Task: estimate the rVV10 result for monoclinic MnTaSe3 (space group P21/m) (at a pressure of 2 GPa).
Answer: lattice constant a 6.840 Å, lattice constant b 3.426 Å, lattice constant c 9.212 Å, density 7.709 g/cm³, mean distance to the nearest neighbour 2.524 Å and shortest distance from Mn to its first shell of neighbours 2.450 Å

Q: What does r²SCAN give for Pb5Se4Te (space group Immm)?
A: The lattice constant a is 4.415 Å, the lattice constant b is 6.266 Å, the lattice constant c is 22.09 Å, the density is 8.040 g/cm³ and the mean distance to the nearest neighbour is 3.090 Å.

Task: estimate the r2SCAN+D3(BJ) result for orthorhombic ordered SnSTe0.5Se0.5 (space group Pmc21).
Answer: lattice constant a 3.825 Å, lattice constant b 6.567 Å, lattice constant c 12.66 Å, density 5.308 g/cm³ and mean distance to the nearest neighbour 2.658 Å

Task: estimate the r²SCAN result for tetragonal Cs2NaNbOF5 (space group I4mm).
Answer: lattice constant a 6.312 Å, lattice constant c 8.731 Å, density 4.704 g/cm³ and mean distance to the nearest neighbour 2.262 Å

Q: What does r²SCAN give for InGaS3 (space group P63/mmc)?
A: The lattice constant a is 3.966 Å, the lattice constant c is 15.53 Å, the density is 4.406 g/cm³ and the mean distance to the nearest neighbour is 2.457 Å.

Task: estimate the GGA-PBEsol result for rhombohedral CoAg (space group R-3m) (non-spin-polarized).
Answer: lattice constant a 2.659 Å, lattice constant c 13.07 Å, density 10.38 g/cm³ and mean distance to the nearest neighbour 2.659 Å

Q: What does HSE give for tetragonal ZrSnS4 (space group P-4m2) (ε_[001] = -2%, uniaxial)?
A: The lattice constant a is 7.402 Å, the lattice constant c is 10.29 Å, the density is 3.985 g/cm³, the mean distance to the nearest neighbour is 2.551 Å, the shortest distance from S to its first shell of neighbours is 2.536 Å and the longest distance from S to its first shell of neighbours is 2.602 Å.

Q: What does rev-vdW-DF2 give for orthorhombic tin monosulfide (SnS) (space group Imm2) (ε_[001] = +1%, uniaxial)?
A: The lattice constant a is 4.091 Å, the lattice constant b is 5.809 Å, the lattice constant c is 4.156 Å, the density is 5.070 g/cm³, the mean distance to the nearest neighbour is 2.891 Å and the shortest distance from Sn to its first shell of neighbours is 2.891 Å.
As measured, unstrained SnS (Pnma) has a density of 5.08 g/cm³ (288 to 298 K).

Q: What does r²SCAN give for orthorhombic Cd2LaRh (space group Cmcm) (ε_[010] = +3%, uniaxial)?
A: The lattice constant a is 4.305 Å, the lattice constant b is 10.12 Å, the lattice constant c is 8.476 Å, the density is 8.390 g/cm³, the mean distance to the nearest neighbour is 2.707 Å and the shortest distance from Rh to its first shell of neighbours is 2.588 Å.

Task: estimate the r²SCAN result for monoclinic magnesium orthostannate (Mg2SnO4) (space group C2/m) (ε_[100] = +0.75%, uniaxial).
Answer: lattice constant a 10.89 Å, lattice constant b 3.166 Å, lattice constant c 5.127 Å, density 4.790 g/cm³, mean distance to the nearest neighbour 1.971 Å and shortest distance from O to its first shell of neighbours 1.959 Å
Experiment gives unstrained Mg2SnO4 (Fd-3m) a density of 4.74 g/cm³.

Q: What does HSE06+D3 give for rhombohedral LaFCl2 (space group R3m) (at a pressure of 4 GPa)?
A: The lattice constant a is 4.117 Å, the lattice constant c is 17.50 Å, the density is 4.438 g/cm³, the mean distance to the nearest neighbour is 2.656 Å, the shortest distance from La to its first shell of neighbours is 2.377 Å and the longest distance from La to its first shell of neighbours is 2.377 Å.

Task: estimate the r²SCAN result for orthorhombic V3B4 (space group Immm).
Answer: lattice constant a 2.970 Å, lattice constant b 3.029 Å, lattice constant c 13.16 Å, density 5.500 g/cm³, mean distance to the nearest neighbour 1.952 Å and shortest distance from B to its first shell of neighbours 1.726 Å
In experiments on V3B4 (Immm), a = 2.986, b = 3.03, c = 13.18 Å (diffraction, on the paper's own axes) and the density is 5.44 g/cm³ (D7b, orthorhombic, calculated from the unit cell).

Task: estimate the r²SCAN result for monoclinic WCoRu3 (space group Cm) (ε_[001] = -0.5%, uniaxial).
Answer: lattice constant a 8.393 Å, lattice constant b 3.774 Å, lattice constant c 5.929 Å, density 13.54 g/cm³, mean distance to the nearest neighbour 2.594 Å and shortest distance from W to its first shell of neighbours 2.591 Å

Task: estimate the r²SCAN result for D022 NbPd3 (space group I4/mmm) (-3% biaxial strain in the (110) plane).
Answer: lattice constant a 3.906 Å, lattice constant c 7.787 Å, density 11.54 g/cm³, mean distance to the nearest neighbour 2.679 Å, shortest distance from Nb to its first shell of neighbours 2.679 Å and longest distance from Nb to its first shell of neighbours 2.842 Å
In experiments on unstrained NbPd3 (I4/mmm), a = 3.87, c = 7.96 Å (diffraction).

Q: What does r²SCAN give for rhombohedral MgTcF6 (space group R-3) (at a pressure of 10 GPa)?
A: The lattice constant a is 4.636 Å, the lattice constant c is 13.60 Å, the density is 4.649 g/cm³ and the mean distance to the nearest neighbour is 1.921 Å.

Task: estimate the HSE result for rhombohedral ordered Hf0.75Ti0.25O2 (space group R-3m).
Answer: lattice constant a 3.525 Å, lattice constant c 34.17 Å, density 9.641 g/cm³, mean distance to the nearest neighbour 2.118 Å, shortest distance from O to its first shell of neighbours 2.022 Å and longest distance from O to its first shell of neighbours 2.473 Å

Task: estimate the r²SCAN result for tetragonal PtNiGeSi (space group P4mm).
Answer: lattice constant a 3.389 Å, lattice constant c 4.841 Å, density 10.59 g/cm³ and mean distance to the nearest neighbour 2.348 Å

Q: What does r²SCAN give for orthorhombic TaV2Si6 (space group C222) (biaxially strained by +3% in the (001) plane)?
A: The lattice constant a is 4.795 Å, the lattice constant b is 8.227 Å, the lattice constant c is 6.341 Å, the density is 5.993 g/cm³, the mean distance to the nearest neighbour is 2.495 Å and the shortest distance from Ta to its first shell of neighbours is 2.597 Å.

Task: estimate the r²SCAN result for tetragonal YAg2Ga2 (space group I4/mmm) (at a pressure of 2.5 GPa).
Answer: lattice constant a 4.224 Å, lattice constant c 10.67 Å, density 7.749 g/cm³, mean distance to the nearest neighbour 2.622 Å, shortest distance from Ag to its first shell of neighbours 2.581 Å and longest distance from Ag to its first shell of neighbours 2.581 Å

Q: What does GGA-PBEsol give for orthorhombic ordered TiMo0.5W0.5Ag3Al3 (space group Fmmm) (ε_[010] = -1.2%, uniaxial)?
A: The lattice constant a is 7.978 Å, the lattice constant b is 8.113 Å, the lattice constant c is 15.67 Å, the density is 7.760 g/cm³, the mean distance to the nearest neighbour is 2.750 Å and the shortest distance from Al to its first shell of neighbours is 2.711 Å.

Q: What does r²SCAN give for InGaSTe (space group Ima2) (at 4.5 GPa)?
A: The lattice constant a is 6.659 Å, the lattice constant b is 7.531 Å, the lattice constant c is 7.740 Å, the density is 5.890 g/cm³, the mean distance to the nearest neighbour is 2.718 Å and the longest distance from Ga to its first shell of neighbours is 3.329 Å.

Q: What does r²SCAN give for monoclinic Cu3Bi3Te5Se (space group Cm) (remark: doubtful: two programs disagree under PBEsol)?
A: The lattice constant a is 7.535 Å and the lattice constant b is 12.55 Å.

Task: estimate the r²SCAN result for orthorhombic Y4PtGa3 (space group Imm2) (at a pressure of 2 GPa).
Answer: lattice constant a 3.933 Å, lattice constant b 4.304 Å, lattice constant c 21.63 Å, density 6.892 g/cm³, mean distance to the nearest neighbour 2.817 Å and shortest distance from Pt to its first shell of neighbours 2.762 Å

Task: estimate the r2SCAN+rVV10 result for rhombohedral Sn5Se6 (space group R-3m) (biaxially strained by +1% in the (0001) plane).
Answer: lattice constant a 4.149 Å, lattice constant c 59.43 Å, density 6.001 g/cm³, mean distance to the nearest neighbour 2.842 Å, shortest distance from Sn to its first shell of neighbours 2.777 Å and longest distance from Sn to its first shell of neighbours 3.175 Å

Task: estimate the HSE06+D3 result for monoclinic PbRuO3 (space group P21/m).
Answer: lattice constant a 6.612 Å, lattice constant b 3.146 Å, lattice constant c 6.596 Å, density 9.013 g/cm³, mean distance to the nearest neighbour 2.033 Å and β of the conventional cell 106.9 °

Task: estimate the r²SCAN result for rhombohedral BaCu4P2 (space group R-3m) (biaxially strained by -1% in the (0001) plane).
Answer: lattice constant a 4.022 Å, lattice constant c 24.58 Å, density 6.558 g/cm³, mean distance to the nearest neighbour 2.473 Å, shortest distance from P to its first shell of neighbours 2.340 Å and longest distance from P to its first shell of neighbours 2.648 Å

Task: estimate the r²SCAN result for trigonal Ni5AgIn9 (space group P31m) (biaxially strained by +2% in the (0001) plane).
Answer: lattice constant a 7.823 Å, lattice constant c 5.318 Å, density 8.453 g/cm³, mean distance to the nearest neighbour 2.643 Å, shortest distance from In to its first shell of neighbours 2.628 Å and longest distance from In to its first shell of neighbours 3.360 Å

Task: estimate the GGA-PBEsol result for rhombohedral TlUF6 (space group R-3).
Answer: lattice constant a 7.746 Å, lattice constant c 7.976 Å, density 6.688 g/cm³ and mean distance to the nearest neighbour 2.181 Å

Q: What does r²SCAN give for double perovskite LiLa2RuO6 (biaxially strained by +1.2% in the (001) plane)?
A: The lattice constant a is 5.611 Å, the lattice constant b is 5.715 Å, the lattice constant c is 9.576 Å, the density is 6.426 g/cm³, the mean distance to the nearest neighbour is 2.060 Å and the shortest distance from La to its first shell of neighbours is 2.417 Å.
Experiment gives LiLa2RuO6 (P21/c) a = 5.556, b = 5.598 Å (powder, 300 K, neutron diffraction, on the paper's own axes).

Q: What does GGA-PBEsol give for tetragonal AlCrRh4Ga2 (space group P4/mmm) (at a pressure of 12 GPa)?
A: The lattice constant a is 4.150 Å, the lattice constant c is 5.879 Å, the density is 10.33 g/cm³, the mean distance to the nearest neighbour is 2.538 Å, the shortest distance from Al to its first shell of neighbours is 2.533 Å and the longest distance from Al to its first shell of neighbours is 2.533 Å.

Q: What does r²SCAN give for cotunnite HfO2 (space group Pnma) (+1% uniaxial strain along [010])?
A: The lattice constant a is 5.505 Å, the lattice constant b is 3.333 Å, the lattice constant c is 6.423 Å, the density is 11.86 g/cm³, the mean distance to the nearest neighbour is 2.126 Å and the shortest distance from Hf to its first shell of neighbours is 2.124 Å.
Experiment gives unstrained HfO2 (phase not stated) a density of 10.108 g/cm³ (X-ray diffraction).

Task: estimate the r²SCAN result for orthorhombic In3As2Sb (space group Immm) (biaxially strained by +1% in the (001) plane).
Answer: lattice constant a 4.073 Å, lattice constant b 5.909 Å, lattice constant c 12.46 Å, density 6.821 g/cm³, mean distance to the nearest neighbour 2.831 Å and shortest distance from As to its first shell of neighbours 2.784 Å